Simulation summary

formula, symmetry, case, functional, remark, net magnetic moment [μB per atom], observed
Co3Ag2Cu2, R3m, "(11-20) surface, 5.2 Å thin film", DFT (PBEsol), -, 0.74, -
LaTiGe, P4/nmm, "(1 0 0) surface, 8.2 Å thin film", HSE12s, -, 0.36, -
FeCo3Ni8, P-31m, -, HSEsol, -, 1.25, -
TiTaO4, -, "(010) surface slab, ≈11-Å-thick layer with the outermost O substituted by S, indices in the ordered crystal's lattice basis", HSE06 hybrid DFT, -, 0.17, -
Co3Cu, -, "(11-20) surface slab, t_film ≈ 7 Å, surface ∥ parent {110}_cubic, outermost Cu → Pt", WC, -, 1.30, -
FeSb2O6, P42/mnm, "(1 0 0) surface, 4.7 Å thin film", HSE06 hybrid DFT, -, 0.45, -
bcc iron, Im-3m, -, DFT (PBEsol), -, 2.09, saturation moment per atom 2.2 μB (bcc)
Tl2ReBr6, C2/m, -, r2SCAN+rVV10, not the ground state, 0.33, -
CoPt2, I4/mmm, "(1 1 0) surface, 9.6 Å thin film", HSE03, -, 0.93, -
CrFe2Rh, I4/mmm, "(100) surface, 5.4 Å film", r2SCAN meta-GGA, doubtful, 2.18, -
ScCr2Te4, C2/m, "(1 1 0) surface, 11.3 Å thin film", r2SCAN meta-GGA, -, 1.00, -
La6AlCrO2, Fm-3m, -, WC, -, 0.42, -
IrCo2Ni, P-6m2, "(11-20) surface, 6.5 Å thin film", r2SCAN+rVV10, -, 1.37, -
NpFe2Si2, I4/mmm, -, DFT-LDA, -, 0.54, -
Fe2NiGa, F-43m, "(110) surface, 4.0 Å film", r2SCAN meta-GGA, -, 1.52, -
Mn2CoS5O, Cm, -, HSE06 hybrid DFT, -, 0.58, -
Sc2FeAl4Ge2, I4/mmm, "(1 0 0) surface, 8.0 Å thin film", EV93, doubtful, 0.11, -
Mn2AlO6, P-31m, "(10-10) surface, 4.1 Å thin film", DFT (PBEsol), -, 0.33, -
Ir3Co, P-6m2, "(11-20) surface, 8.1 Å thin film", r2SCAN meta-GGA, -, 0.59, -
Mn2IrRh2PtGa2, P-4m2, -, HSE06 hybrid DFT, -, 1.17, -
BaVAs2O8, C2/m, "(1 0 0) surface, 4.1 Å thin film", r2SCAN+SOC, -, 0.08, -
Ti2VSn2S10, C2/m, -, DFT-LDA, -, 0.07, -
cesium manganese bromide (CsMnBr3), P63/mmc, "(10-10) surface, 6.5 Å thin film", r2SCAN+rVV10, not the ground state, 1.00, -
inverse Heusler Mn2CoAl, -, -, SOGGA, doubtful, 0.50, "saturation moment per atom 0.515 μB (polycrystal, 5 K, SQUID VSM magnetisation)"
K2AuCoO4, Amm2, -, r2SCAN meta-GGA, -, 0.25, -
MnNi3Ga, -, "(110) surface slab, ≈8-Å-thick layer with the outermost Ni substituted by Pd, indices in the ordered crystal's lattice basis", HSE06 hybrid DFT, -, 1.11, -
zircon-type TmCrO4, -, "(1 1 0) surface, 5.0 Å thin film", r2SCAN meta-GGA, -, 0.45, -
alpha-Sr2VO4, -, "(1 0 0) surface, 7.6 Å thin film", vdW-DF, -, 0.14, -
CsGdTe4, P4/nbm, "(1 0 0) surface, 13.5 Å thin film", DFT (PBEsol), -, 1.17, -
MnCr2TaO8, Cmmm, -, DFT-LDA, not the ground state, 0.64, -
Ti3Co2Cu, P-3m1, "(10-10) surface, 14.5 Å thin film", r2SCAN meta-GGA, doubtful, 0.14, -
CdCoOS, -, "(100) film, about 11 Å thick (on the ordered crystal's own axes), with Ca for the outermost Cd", r2SCAN meta-GGA, "doubtful: the cells may differ in a second way, such as a distortion that only some of them made, so their differences needn't come from the stated change", 0.59, -